When tetragonal Pt3Mg2Sc2 in I4/mmm, no. 139 is calculated with r2SCAN, the formation enthalpy is -1.05 eV per atom. When trigonal InPO4 in P3_121, no. 152 is calculated with r2SCAN, the formation enthalpy is -2.16 eV per atom. When monoclinic MoMgLa2O6 in P2_1/c, no. 14 is calculated with r2SCAN+U, the formation enthalpy is -3.19 eV per atom. We ran r2SCAN on monoclinic NiMg15Si16As32 in P2, no. 3 and found that its formation enthalpy is -0.39 eV per atom. We ran rev-vdW-DF2 on rhombohedral Al2MgSe4 in R-3m, no. 166 and found that its formation enthalpy is -0.98 eV per atom. When monoclinic W8Cu8BiBa15O48 in Pm, no. 6 is calculated with r2SCAN+U, the formation enthalpy is -2.43 eV per atom. When monoclinic LuBa3LiSi2N6 in Cc, no. 9 is calculated with r2SCANh, the formation enthalpy is -1.23 eV per atom. As measured, SrO (Fm-3m) has a formation enthalpy of -592 kJ/mol, or -3.068 eV/atom (298 K, Kubaschewski thermochemical tables). We ran HSE06 on SrO in P63/mmc and found that its formation enthalpy is -2.67 eV per atom. We ran r2SCAN on perovskite-type Rh3ErC and found that its formation enthalpy is -0.61 eV per atom. When tetragonal Ni4KGe3 in P4/mmm, no. 123 is calculated with r2SCAN, the formation enthalpy is -0.14 eV per atom. When orthorhombic MoO5As in Pnma, no. 62 is calculated with r2SCAN+U, the formation enthalpy is -1.67 eV per atom. We ran r2SCAN on orthorhombic Au2CoFe6 in Immm, no. 71 and found that its formation enthalpy is 0.04 eV per atom. When tetragonal ZnMgO2 in I4_1/amd, no. 141 is calculated with r2SCAN+rVV10, the formation enthalpy is -2.31 eV per atom. When orthorhombic AcB6 in Cmmm, no. 65 is calculated with r2SCAN, the formation enthalpy is 0.15 eV per atom. We ran LDA on Pd5Hg in C2/m and found that its formation enthalpy is -0.09 eV per atom. We ran r2SCAN on cubic Zn2CuNi in Fm-3m, no. 225 and found that its formation enthalpy is -0.17 eV per atom. When tetragonal AuPd2Lu5 in P4/ncc, no. 130 is calculated with r2SCAN, the formation enthalpy is -0.72 eV per atom. We ran r2SCAN+rVV10 on rhombohedral GaSb2 in R3m, no. 160 and found that its formation enthalpy is -0.06 eV per atom. We ran r2SCAN+rVV10 on LiGaTe2 in P3m1 and found that its formation enthalpy is -0.59 eV per atom. Experimentally, TlI (Cmcm) has a formation enthalpy of -123.8 kJ/mol (298 K). We ran HSE06+D3 on yellow TlI and found that its formation enthalpy is -0.68 eV per atom. We ran r2SCAN+rVV10 on cubic Ba4LiB3N6 in Im-3m, no. 229 and found that its formation enthalpy is -1.22 eV per atom. We ran r2SCAN+rVV10 on rhombohedral Y3KTe4 in R-3m, no. 166 and found that its formation enthalpy is -1.60 eV per atom. We ran r2SCAN+rVV10 on SnTa2SeS4 in P-1 and found that its formation enthalpy is -1.02 eV per atom. We ran r2SCAN+rVV10 on monoclinic V2Se9 in C2/c, no. 15 and found that its formation enthalpy is -0.47 eV per atom.